Computed values

[HSE06@PBE] In2GaAlS5O (Cm): calculated lowest direct band-gap energy E_dir = 1.509 eV
[PBE+D3] Te2Se7 (#1): calculated lowest direct band-gap energy E_dir = 0.255 eV
[HSE06@PBE] ordered Zr0.75Hf0.25O2 (#25): calculated lowest direct band-gap energy E_dir = 6.268 eV
[r2SCAN+rVV10] ordered W0.5Mo0.5S2 (#51): calculated lowest direct band-gap energy E_dir = 1.613 eV; vs observed: W0.5Mo0.5S2 (alloy, P63/mmc): smallest direct gap 1.85 eV (photoluminescence)
[hybrid DFT (HSE06)] Zn5Hg2SeTe6 (#44): calculated lowest direct band-gap energy E_dir = 1.280 eV
[HSE06@PBE] GeHfO4 (#65), -2.4% uniaxial strain along [001]: calculated lowest direct band-gap energy E_dir = 3.291 eV
[HSE06+D3(BJ)-ATM] NaLaZr2O6 (P4/mmm): calculated lowest direct band-gap energy E_dir = 4.883 eV
[DFT-PBE] ordered Sr0.5Ca0.5O (#166), at 6 GPa: calculated lowest direct band-gap energy E_dir = 3.582 eV
[HSE06@PBE] Pb2HfZrO6 (R3m), at 6 GPa: calculated lowest direct band-gap energy E_dir = 3.992 eV
[GW (G₀W₀@PBE)] Al2GaP2As (P3m1): calculated lowest direct band-gap energy E_dir = 2.445 eV
[DFT-PBEsol] ordered Ge0.2Si0.8C (#156), on the lattice of SnSi4C5: calculated lowest direct band-gap energy E_dir = 2.943 eV
[DFT (LDA)] AlB5P6 (P-62m): calculated lowest direct band-gap energy E_dir = 0.590 eV